Calculated properties

formula  symmetry  system  method  remark  volume [Å³ per atom]  observed
InGeSbTe₄  I4̄m2, #119  -  SevenNet-0 (machine-learned potential)  -  32.0  -
Sn3SiO8  R-3  +0.8% biaxial strain in the (0001) plane  MACE-MPA-0 (machine-learned potential)  -  10.5  -
TiSiC2  P63mc  -  DFT (PBE)  -  11.9  -
WTeS₆  R3̄, #148  -  DFT (PBE)  -  21.8  -
zinc-blende BP  -  -  WC  -  11.6  volume 11.77 Å³/atom (diffraction)
θ-TaN  P-6m2  -1.5% biaxial strain in the (0001) plane  DFT (PBE)  -  10.5  unstrained TaN (P-6m2): volume 10.78 Å³/atom (diffraction)
B2 RuAl  Pm-3m  -  DFT (PBE)  -  13.6  volume 13.39 Å³/atom (diffraction)
PdCoOS  R3m  -1% biaxial strain in the (11-20) plane  PET-MAD-S 1.6 (machine-learned potential)  -  12.5  -
Ga2TeS  R-3m  -  DFT (r2SCAN)  -  21.4  -
zinc-blende AlP  -  (110) plane strained biaxially by +2.4%  PBE+D3(BJ)  -  20.9  -
NbAl₁₂  Im3̄, #204  -  DFT (PBE)  -  17.3  -
ZrCrMn  Amm2, #38  -  DFT (PBE)  -  14.8  -
NaLaRu2O6  Amm2  +3% biaxial strain in the (001) plane  MACE-MPA-0 (machine-learned potential)  -  12.4  -
Y6InAlN8  C2/m  -0.75% uniaxial strain along [100]  DFT (PBEsol)  -  13.3  -
Mg₂Zn₃O₅  R3m, #160  -  rigid-ion Morse (force field)  -  11.8  -
B2 NiMn  Pm-3m  +2% biaxial strain in the (001) plane  DFT (PBE)  -  12.6  unstrained NiMn (Pm-3m): volume 13.23 Å³/atom (diffraction)
Ga₂Al₂P₃As  Pm, #6  +2.4% uniaxial deformation along [100]  DFT (PBEsol)  -  21.1  -
α-cristobalite SiO₂  -  at p = 7.5 GPa  Tersoff (force field)  -  12.8  SiO2 (P41212) at ambient pressure: volume 14.11 Å³/atom (10 K, diffraction)
Sn₄SiGe₅  Imm2, #44  (001) plane strained biaxially by +3%  GFN1-xTB (tight binding)  -  27.7  -
Cs2ZrI6  Fm-3m  -1.6% biaxial strain in the (001) plane  DFT (LDA)  -  39.3  -
In₂Ga₅AlN₈  P3m1, #156  (0001) plane strained biaxially by +1.6%  GFN1-xTB (tight binding)  -  14.2  -
SeS  P2, #3  -  PBE+D3(BJ)  -  23.7  -
zinc-blende GaSb  F4̄3m, #216  -  DFT (PBE)  -  29.9  -
cubic perovskite CaTiO₃  -  -  revTPSS  -  11.7  CaTiO3 (Pnma): volume 11.17 Å³/atom (298 K, diffraction)
V₂H  I4₁/amd, #141  (100) plane strained biaxially by -1%  DFT (PBE)  -  9.5  -
TiNbGe₂Si₂  C2, #5  +0.5% uniaxial deformation along [100]  PET-MAD-S 1.6 (machine-learned potential)  -  15.1  -
NbW₂TaSi₅  Cm, #8  -  PET-OMat-S (machine-learned potential)  -  15.0  -
KAgV3O7  Fmmm  -  PBE+U  -  12.5  -
SiNb2N3  P-3m1  -  DFT (PBE)  -  9.8  -
VMoS₅  I4mm, #107  at p = 4 GPa  DFT (PBE)  -  28.3  -
TaNbO5  P21/m  -  vdW-DF-cx  -  13.9  -
Ga3AlN2As2  Cmm2  -  MACE-MPA-0 (machine-learned potential)  doubtful: it relaxed to a cell whose proportions differ from the given one's by over 8%  16.6  -